Simulation summary

platinum oxide (PtO2) (#166) was studied in r2SCAN, where its r2SCAN band gap before spin-orbit correction equals 1.81 eV. When PtO2 (P-3m1) is measured, the band gap is 1.3 eV (film, optical).
MgAlO(PO4) (#14) was studied in r2SCAN, where its r2SCAN band gap before spin-orbit correction equals 5.82 eV.
Within r2SCAN, cesium rubidium tin chloride (CsRbSnCl6) (#149) is found to have a r2SCAN band gap before spin-orbit correction of 3.53 eV.
Within r2SCAN, Ca4PbPo5 (#139) is found to have a r2SCAN band gap before spin-orbit correction of 1.20 eV.
Within r2SCAN, YSc2N3 (Immm) is found to have a r2SCAN band gap before spin-orbit correction of 0.40 eV.
Na2NbO3F (P4/nmm) was studied in r2SCAN, where its r2SCAN band gap before spin-orbit correction equals 2.29 eV.
Within r2SCAN, Ca6N3ICl2 (#164) is found to have a r2SCAN band gap before spin-orbit correction of 2.65 eV.
BaAuTeF (#129) was studied in r2SCAN, where its r2SCAN band gap before spin-orbit correction equals 0.90 eV.
cesium rubidium mercury chloride (Cs3RbHg2Cl8) (#164) was studied in r2SCAN, where its r2SCAN band gap before spin-orbit correction equals 3.67 eV.
SrPbZn2F8 (I-4) was studied in r2SCAN, where its r2SCAN band gap before spin-orbit correction equals 5.44 eV.
Within r2SCAN, C14H14N6O (Cc) is found to have a r2SCAN band gap before spin-orbit correction of 4.87 eV.
AtI (#63) was studied in r2SCAN, where its r2SCAN band gap before spin-orbit correction equals 1.28 eV.